First-principles data

rev-vdW-DF2 run on GeBi2Sb2Te7 (space group P-3m1), ε_[11-20] = -3%, uniaxial finished: mean transverse strain = 0.941 %
GGA-PBEsol run on FeMnC2O6 (space group R-3) finished: formation energy = -1.3 eV per atom
r2SCAN+rVV10 run on V2W2S5Te3 (space group Cm) finished: volume = 20 Å³ per atom
GGA-PBE run on α-quartz beryllium fluoride finished: volume = 12 Å³ per atom [experiment: volume = 11.21 Å³/atom (100 K, diffraction)]
DFT-LDA run on NiAl2 (space group I4/mmm) finished: volume = 13 Å³ per atom
SevenNet-0 (machine-learned potential) run on Ga2PbTe4 (space group I-4m2) finished: volume = 32 Å³ per atom
GGA-PBEsol run on NiCuCo (space group P3m1), with the lattice vectors of CoPdNi finished: mean distance to the nearest neighbour = 2.506 Å, mean distance from the Cu site to its 12 nearest neighbours = 2.592 Å
GGA-PBE run on cadmium selenide (CdSe) (space group Fm-3m) finished: Poisson's ratio (Hill average) = 0.304, longitudinal speed of sound in a polycrystal = 3.800 km/s, transverse speed of sound in a polycrystal = 2.016 km/s, elastic Debye temperature = 233.4 K [experiment: CdSe (P63mc): Poisson's ratio = 0.37, longitudinal speed of sound = 3.68 km/s (polycrystal, 295 K, ultrasonic pulse-echo), transverse speed of sound = 1.59 km/s, Debye temperature = 181 K]